Crystal & Space group & Theory & Remark & Result & experiment \\
\hline
HfZr₄Sb₄ (hafnium zirconium antimonide) & P-31m & r2SCAN meta-GGA & - & volumetric mass density 8.59 g/cc; energy relative to competing phases 31 meV per atom; atomisation energy per atom 5.09 eV atom⁻¹; N(E_F) 0.70 per eV per atom & - \\
Cs2AuICl6 & C2/m & r2SCAN meta-GGA & - & volumetric mass density 3.73 g/cc; energy relative to competing phases -6 meV per atom; atomisation energy per atom 2.62 eV atom⁻¹ & - \\
Cu₇O₈ (copper oxide) & Fm-3m & r2SCAN meta-GGA & - & mean atomic volume 12 Å³ per atom & - \\
Cr3O4 & I41/amd & r2SCAN meta-GGA & - & formation energy per atom -2.2 eV atom⁻¹ & Cr3O4 (phase not stated): formation enthalpy -1417.5 kJ/mol (298 K) \\
Mn₂Ni₂IrGa₅ intermetallic & P4/mmm & r2SCAN meta-GGA & - & G-modulus 61 GPa; elastic modulus 159 GPa & - \\
PH₄Cl & F-43m & r²SCAN+D4 & - & net magnetic moment μ 0.0 μ_B/atom & - \\
Y2Ni8Be9 & R-3m & r2SCAN meta-GGA & - & net magnetic moment μ 0.0 μ_B/atom & - \\
La₂Cu₂I (lanthanum copper iodide) & R-3m & GGA-PBE & - & net magnetic moment μ 0.0 μ_B/atom & - \\
Ruddlesden–Popper SnCs₂I₂Cl₂ & - & HSEsol & - & mean atomic volume 41 Å³ per atom & - \\
ScTiBeSi2 & Cmcm & r2SCAN meta-GGA & - & mean atomic volume 15 Å³ per atom & - \\
AgCuS (silver copper sulfide) & Cmcm & HSE06 hybrid DFT & - & calculated energy band gap 1.6 eV & AgCuS (room-temperature orthorhombic (beta), Cmc21): band gap 0.9 eV (optical diffuse reflectance) \\
AgLuS₂ (silver lutetium sulfide) & R-3m & GGA-PBE & - & volumetric mass density 5.57 g/cc; atomisation energy per atom 4.50 eV atom⁻¹ & - \\
CoF₃ (cobalt(III) fluoride) & Ibam & r²SCANh & - & calculated direct gap E_g^dir 2.88 eV; volumetric mass density 3.66 g/cc & CoF3 (hexagonal, R-3c): density 3.88 g/cm³ \\
NdNbO4 & Cmc21 & r²SCAN+rVV10 & 4f moments left out & net magnetic moment μ 0.0 μ_B/atom & - \\
CdSO₄ (cadmium sulphate) & Cmcm & r2SCAN meta-GGA & - & volumetric mass density 4.73 g/cc; energy relative to competing phases 6 meV per atom; atomisation energy per atom 4.09 eV atom⁻¹ & CdSO4 (Pmn21): density 4.691 g/cm³ (given as specific gravity) \\
CoI6 & P42/n & r²SCAN+U & - & mean atomic volume 59 Å³ per atom & - \\
Y2CuIn & Fm-3m & GGA-PBE & - & volumetric mass density 6.06 g/cc; energy relative to competing phases 67 meV per atom; atomisation energy per atom 3.90 eV atom⁻¹; N(E_F) 0.80 per eV per atom & - \\
RbLaHf₂O₆ (rubidium lanthanum hafnium oxide) & Amm2 & HSEsol & - & formation energy per atom -3.4 eV atom⁻¹ & - \\
AgNiSe₂O₆ & P2₁/c & r2SCAN meta-GGA & - & net magnetic moment μ 0.1 μ_B/atom & - \\
double perovskite WNiCa₂O₆ & - & r²SCAN+U & - & net magnetic moment μ 0.0 μ_B/atom & - \\
KFe₃TiO₇ (potassium iron titanium oxide) & P312 & r²SCAN+U & - & mean atomic volume 13 Å³ per atom & - \\
monoclinic potassium hexabromostannate & - & r2SCAN meta-GGA & - & volumetric mass density 3.70 g/cc; energy relative to competing phases -53 meV per atom; atomisation energy per atom 2.80 eV atom⁻¹ & K2SnBr6 (phase not stated): density 3.783 g/cm³ \\
Li₁₅Ga₄ intermetallic & P-1 & GGA-PBE & - & mean atomic volume 17 Å³ per atom & - \\
Na₂PtS₂ (sodium platinum sulfide) & Cmc2₁ & GGA-PBE & - & volumetric mass density 4.90 g/cc; energy relative to competing phases -54 meV per atom; atomisation energy per atom 3.64 eV atom⁻¹ & - \\
MnTcOBr4 & P2/m & r²SCAN+U+rVV10 & - & mean atomic volume 24 Å³ per atom & - \\
PbMn2V2O8(OH)2 & C2/m & r²SCAN+rVV10 & - & volumetric mass density 4.93 g/cc; energy relative to competing phases -4 meV per atom; atomisation energy per atom 5.20 eV atom⁻¹ & - \\
NaMnAlAs₂ (sodium manganese aluminum arsenide) & I-4m2 & r2SCAN meta-GGA & - & maximum local moment m_max 3.85 Bohr magnetons; saturation magnetization 0.00 T; energy gain of the FM state over the most stable alternative spin configuration -262.8 meV per magnetic atom & - \\
WO₂I₂ (tungsten diiodide dioxide) & I4/mmm & GGA-PBE & - & mean atomic volume 27 Å³ per atom & - \\
NaZnAs (sodium zinc arsenide) & P4/nmm & r2SCAN meta-GGA & - & volumetric mass density 4.48 g/cc; energy relative to competing phases -94 meV per atom; atomisation energy per atom 2.35 eV atom⁻¹ & - \\
Ti4SnB4S & P-6m2 & r2SCAN meta-GGA & - & net magnetic moment μ 0.0 μ_B/atom & - \\
Mn₂Co₅P (manganese cobalt phosphide) & P4/mmm & r2SCAN meta-GGA & - & volumetric mass density 8.04 g/cc; atomisation energy per atom 4.38 eV atom⁻¹; N(E_F) 0.45 per eV per atom & - \\
LiSr2Mg2N3 & P3m1 & r2SCAN meta-GGA & - & calculated energy band gap 1.7 eV & - \\